Compound, Symmetry, System, Theory, Remark, Result, measured
monoclinic C12H12O4, "C2/m, No. 12", under 4.5 GPa, LDA, -, calculated smallest direct gap 3.829 eV, -
GeIBr2, C2/m, at 1 GPa, GLLB-SC, -, calculated smallest direct gap 3.623 eV, -
BeCd3S2Se2, R3m, on the lattice of BeZn3S2Se2, GW (G0W0 from r2SCAN), -, calculated smallest direct gap 2.631 eV, -
rhombohedral Cd4MgS4Te, "R3m, No. 160", [0001] axis strained uniaxially by +1.2%, HISS, -, "calculated smallest direct gap 1.118 eV; energy relative to the unstrained cell 0.840 meV/atom; uniaxial stress, positive in tension 0.864 GPa", -
Ga2Se3S2, Cm, -, r2SCAN+D3(BJ), -, calculated smallest direct gap 2.273 eV, -
monoclinic ZnPb3Se3Te, "Pm, No. 6", -, HISS, -, calculated smallest direct gap 1.930 eV, -
Ruddlesden–Popper Nb2SrLi2O7, "I4/mmm, No. 139", (001) plane strained biaxially by -1%, GGA-PBEsol, -, calculated smallest direct gap 2.025 eV, -
orthorhombic Bi2GeO5, "Cmc21, No. 36", (100) plane strained biaxially by -2%, HSE, -, calculated smallest direct gap 4.063 eV, "Bi2GeO5 (orthorhombic, Cmc21): optical gap 3.35 eV (powder, nanostructure, from absorption edge near 370 nm, nanosheet microflowers, UV-vis diffuse reflectance)"
triclinic AlAgClBr3, "P1, No. 1", -, HSE, -, calculated smallest direct gap 4.905 eV; hole mass (harmonic mean over directions) 2.084 m_e, -
rhombohedral Zn5BeS4Te2, "R3, No. 146", -, GGA-PBEsol, -, calculated smallest direct gap 1.214 eV, -
monoclinic As2Se3, "C2/m, No. 12", under 4.5 GPa, GLLB-SC, -, calculated smallest direct gap 0.910 eV, "As2Se3 (phase not stated) at ambient pressure: smallest direct gap 2.0 eV (single crystal, 300 K, optical absorption)"
beta-AlAgO2, -, (001) plane strained biaxially by -1%, HSE, -, calculated smallest direct gap 2.647 eV; median energy of the optical transitions 10.05 eV, -
rhombohedral Al3YB4O12, "R32, No. 155", under 16 GPa, HSE, -, calculated smallest direct gap 7.623 eV, Al3YB4O12 (R32) at ambient pressure: optical gap 7.29 eV (vacuum-ultraviolet transmission cutoff)
In2O3, Cmc21, "+3% biaxial strain in the (001) plane, other dimensions held", HSE, -, "calculated smallest direct gap 2.417 eV; energy relative to the unstrained cell 14.80 meV/atom; mean in-plane stress, positive in tension 4.034 GPa", unstrained In2O3 (Ia-3): band gap 2.6 eV
CaC2, I4/mmm, -, B3LYP, -, calculated smallest direct gap 4.250 eV, -
TiSi2C3, P3m1, at 6 GPa, HSE03, -, calculated smallest direct gap 2.038 eV, -
YScSe2O6F2, Pm, -, HSE, -, calculated smallest direct gap 5.302 eV, -
tetragonal Ge5Si3, "P-4m2, No. 115", -, r²SCAN, -, calculated smallest direct gap 0.692 eV, -
zincblende AlAs, "F-43m, No. 216", (001) plane strained biaxially by -1%, GW (G0W0 from PBE), -, calculated smallest direct gap 2.756 eV, "unstrained AlAs (zincblende, F-43m): smallest direct gap 3.03 eV (300 K, excitonic gap, high impurity content, photoluminescence)"
orthorhombic GaAlSb2 (gallium aluminum antimonide), "Pmm2, No. 25", -, r²SCAN, -, calculated smallest direct gap 0.924 eV, -
trigonal AlInPAs, "P3m1, No. 156", +3% axial strain along [1-100] at fixed cross-section, M11, -, calculated smallest direct gap 5.516 eV, -
NbRuFeIn, F-43m, +1.5% biaxial strain in the (001) plane, r²SCAN, doubtful: the gap is so narrow that the bands may be crossed or inverted, calculated smallest direct gap 0.118 eV, -
C9H7As3, P-1, at 4 GPa, rev-vdW-DF2, -, calculated smallest direct gap 0.509 eV, -
tetragonal VSc2PO8, "I-4m2, No. 119", under 1.5 GPa, HSE, -, calculated smallest direct gap 4.542 eV; hole mass (harmonic mean over directions) 5.345 m_e, "ScV0.5P0.5O4 (alloy, I41/amd) at ambient pressure: band gap 3.46 eV (295 K, diffuse reflectance)"